Crystal  Symmetry  System  Theory  Remark  Magnetization M [Bohr magnetons per atom]  measured
Heusler ScCo₂Sn  -  -  MS2  -  0.28  saturation moment per atom 0.255 μB (at 4.2 or 5 K)
BaV₂F₆  P-31m  -  PBEsol+SOC  not the ground state  0.67  -
Gd₃PdRh₅In₃  Imm2  -  PBEsol  -  1.78  -
FeRu₂In  R-3m  -  r2SCAN  -  0.00  -
ZrMoS₂Te₂  P-6m2  -  rVV10  -  0.02  -
LaPdMnGe2  I-4m2  at 5 GPa  r2SCAN  -  0.82  -
FeIr₅  Cmmm  uniaxial strain ∥ [100]: -1.2%  TPSS  -  0.00  -
Mn₂CoSn  F-43m  (111) biaxial strain, ε = +1%  WC  doubtful: the run may have ended in a false, metastable or unconverged electronic or spin state  1.93  unstrained Mn2CoSn (F-43m): saturation moment per atom 0.745 μB (polycrystal, 5 K, SQUID)